DFT results

eta-Hf3N2 (R-3m)
functional: the Boltzmann equation for a metal (on r2SCAN's electron-phonon coupling, with PBEsol's spin-orbit correction)
conduction-electron mean free path at 300 K calculated with r2SCAN plus any correction for spin-orbit interaction: 7.3 nm
phonon-limited electrical resistivity at 300 K: 30.89 micro-ohm cm
r2SCAN square-wire resistivity ρ (w = 8 nm, T = 300 K, any SOC correction included): 40.3 micro-ohm cm
Drude relaxation time at 300 K (r2SCAN, with any spin-orbit correction): 13.0 fs
resistivity along the most resistive direction divided by that along the least resistive (r²SCAN, any spin-orbit correction included): 1.76
phonon-limited resistivity at 300 K along the most conductive direction (r2SCAN, with any spin-orbit correction): 22.01 micro-ohm cm

CaZn5 (#191), spin-orbit: if heavy
functional: DFT-r2SCAN
r2SCAN square-wire resistivity ρ (w = 8 nm, T = 300 K, any SOC correction included): 16.9 micro-ohm cm

In2GeS (I-42d)
functional: Boltzmann equation in r2SCAN
wave-like tunneling fraction of the lattice thermal conductivity at 300 K from the Boltzmann transport equation with r2SCAN: 1.53 %
r2SCAN Boltzmann-transport lattice thermal conductivity anisotropy (highest/lowest direction) at 300 K: 1.04
lowest directional κL at 300 K (r2SCAN, phonon BTE): 7.80 W m⁻¹ K⁻¹
mean phonon Γ/ω at 300 K (r2SCAN BTE): 1.02 %
direction-averaged lattice contribution to the thermal conductivity at 300 K from Boltzmann transport theory at the r2SCAN level: 8.03 W m⁻¹ K⁻¹
average lattice thermal conductivity at 300 K for a grain size of 20 nm (r2SCAN): 1.96 W m⁻¹ K⁻¹

BaAu3Si (P4/nmm)
functional: DFT-r2SCAN
net magnetic moment μ: 0.00 μB per atom

In4SbSe3 (#139)
functional: r2SCAN+rVV10
calculated E_gap: 0.00 eV

Y2CuGe3 (#191), (11-20)-oriented surface
functional: r2SCAN+rVV10
E_surf: 1.34 J m⁻²

Bi2FeO6 (#149)
functional: Meep, on r2SCAN+U
wire-grid extinction ratio (ER) at λ = 365 nm: 13.1 dB
pass-axis transmittance of the wire grid at 365 nm: 72 %

Sr2ZnGe2O7 (#113)
functional: the Bethe-Salpeter equation (on r2SCAN's bands)
Eb^BSE (lowest singlet exciton): 0.614 eV
singlet–triplet energy gap ΔEST: 136.1 meV
oscillator strength of the first bright exciton along its strongest polarization direction: 2.7 per nm³
total oscillator strength of the first bright excitonic transition: 1.774 per nm³
energy spacing from the lowest singlet exciton (S1) to the first nondark one: 0.000 meV
energy of the first bright exciton relative to the lowest singlet exciton: 0.000 meV

Cu2FeO4 (#74)
functional: Boltzmann equation in r2SCAN+U
remark: without scattering by spins
lattice thermal conductivity anisotropy κ_max/κ_min at 300 K (r2SCAN+U, BTE): 1.18
r2SCAN+U BTE phonon thermal conductivity κph in the direction of poorest heat conduction at 300 K: 5.27 W m⁻¹ K⁻¹
average lattice thermal conductivity at 300 K (r2SCAN+U): 5.63 W m⁻¹ K⁻¹

Pd3P (I-4)
functional: DFT-r2SCAN
enthalpy of formation: -0.46 eV/atom

SrPdGa3 (#63)
functional: DFT-r2SCAN
enthalpy of formation: -0.66 eV/atom

Mn7(PO4)6 (#2)
functional: r2SCAN+U
mass density: 3.69 g/cc
E_compound − E_competing phases: 5 meV atom⁻¹

CuCdGaS3 (#9), temperature: 600, bands: hse06, carriers: holes, doping: 19
functional: AMSET without the carriers' screening of phonons (r2SCAN's bands fitted to HSE06's, with spin-orbit coupling)
p-type Seebeck coefficient S (10¹⁹ cm⁻³, 600 K, AMSET): 470 uV/K
maximum p-type power factor at 600 K from AMSET: 11.4 μW/(cm K²)
p-type PF_max (AMSET, best axis, 600 K): 21.5 μW/(cm K²)
p-type power factor anisotropy at 600 K (AMSET, best-axis peak over worst-axis value at the same doping): 4.8
figure of merit zT at 600 K and optimal hole doping, using an assumed value of κl: 0.48

CaCuSb (#194)
functional: DFT-r2SCAN
mean atomic volume: 23.3 A^3/atom
measured: volume = 23.29 Å³/atom (diffraction)

Zn2TaN3 (#36)
functional: DFT-r2SCAN
largest eigenvalue of κ_lat (r2SCAN, phonon BTE, T = 300 K): 25.07 W m⁻¹ K⁻¹

GaAl3N4 (#6)
functional: DFT-r2SCAN
calculated EP at the smallest direct gap: 8.33 eV

Lu2MnCo2 (#71)
functional: DFT-r2SCAN
mean atomic volume: 17.5 A^3/atom

Rb6Si10O23 (#38)
functional: r2SCANh
static εr: 6.4

NiGaW2O8 (#7)
functional: r2SCAN+U
net magnetic moment μ: 0.00 μB per atom

Ti3GeN (#63)
functional: phonons alone in r2SCAN, at 300 K
conduction-electron mean free path at 300 K calculated with r2SCAN plus any correction for spin-orbit interaction: 5.7 nm
resistivity due to phonon scattering at 300 K, calculated with the r2SCAN functional and any correction for spin-orbit interaction: 30.50 micro-ohm cm

As4O5Cl2 (#14), (10-1)-oriented surface
functional: r2SCAN+rVV10
remark: perhaps lowered by a distortion
E_surf: 0.12 J m⁻²

BaGe7N10 (#7)
functional: PBEsol, of the electrons alone, at long wavelengths
RI: 2.263
birefringence Δn: 0.051

CdZn2Se3 (Cc)
functional: DFT-r2SCAN
net magnetic moment μ: 0.00 μB per atom

AgAlO2 (#33), (100)-oriented surface
functional: DFT-r2SCAN
E_surf: 1.28 J m⁻²

Ca2Pd2Ga (#15)
functional: DFT-r2SCAN
K0: 68 GPa

CrSbO4 (#109)
functional: r2SCAN+U
mass density: 6.08 g/cc
E_compound − E_competing phases: -120 meV atom⁻¹

Dy2O3 (#164)
functional: r2SCAN+rVV10
remark: 4f moments left out
net magnetic moment μ: 0.00 μB per atom

HgGa4As4Se (#160)
functional: AMSET without the carriers' screening of phonons (r2SCAN's bands fitted to HSE06's, with spin-orbit coupling)
μe (AMSET, 600 K): 906 cm²/Vs
maximum n-type power factor at 600 K (AMSET): 7.4 μW/(cm K²)
Seebeck coefficient calculated with AMSET at 600 K and an electron concentration of 10¹⁹ cm⁻³: -92 uV/K
ZT at optimal n-type doping (T = 600 K, assumed κL): 0.34
electron mobility μe at 600 K along the second-highest-mobility axis (AMSET): 949 cm²/Vs
inverse electron lifetime due to polar phonons in the impurity-free crystal at 600 K: 25.1 per ps

As2S5 (P21/c), (10-2) surface
functional: r2SCAN+rVV10
E_vac − E_VBM: 5.73 eV

δ-AuSn
functional: DFT (LDA)
net magnetic moment μ: 0.00 μB per atom

Ba3B2S6 (#15)
functional: DFT-r2SCAN
lattice thermal conductivity along the a axis at 300 K from the Boltzmann transport equation with r2SCAN: 1.55 W m⁻¹ K⁻¹
b-axis κl at T = 300 K obtained by solving the BTE with the r²SCAN functional: 1.39 W m⁻¹ K⁻¹
r2SCAN BTE lattice thermal conductivity along c at 300 K: 1.26 W m⁻¹ K⁻¹
phonon mean-free-path at a normalised accumulated thermal conductivity of 0.5 at 300 K (Peierls–Boltzmann equation, r²SCAN): 23.0 nm
direction-averaged phonon thermal conductivity of the isotopically pure crystal at 300 K from the Boltzmann transport equation with r2SCAN: 1.42 W m⁻¹ K⁻¹
proportion of heat-carrying phonon scattering due to four-phonon interactions in an r2SCAN BTE calculation at 300 K: 7.8 %

Zr4FeN2 (#63), (010)-oriented surface
functional: DFT-r2SCAN
E_surf: 2.18 J m⁻²